How well do first-principles methods describe C8H6S2 (P21/c)?

Volume
- calculated, rVV10: 11.42 Å³/atom
- calculated, r²SCAN+D4: 11.55 Å³/atom
- calculated, PET-OMat-S+D3(BJ) (machine-learned potential): 11.63 Å³/atom
- calculated, r²SCAN+rVV10: 11.36 Å³/atom
- calculated, r²SCAN+D3(BJ): 11.43 Å³/atom
- calculated, HSE06+D3(BJ): 11.5 Å³/atom
- calculated, r²SCAN+D3(BJ)-ATM: 11.57 Å³/atom
- calculated, HSE06+D3: 11.98 Å³/atom
- measured: 11.85 Å³/atom (173 K, diffraction)
- measured: 11.96 Å³/atom (173 K, diffraction)
- measured: 11.00 Å³/atom (100 K, diffraction)